Compound	Space group	lab value	Method	Atomic volume [Å³ per atom]
triclinic CrI3Rb	P-1, triclinic	CrI3Rb (C2): volume 37.65 Å³/atom (diffraction)	r2SCAN+rVV10	37.6
trigonal P2Sc2Zr	P-3m1, trigonal	-	rev-vdW-DF2	19.9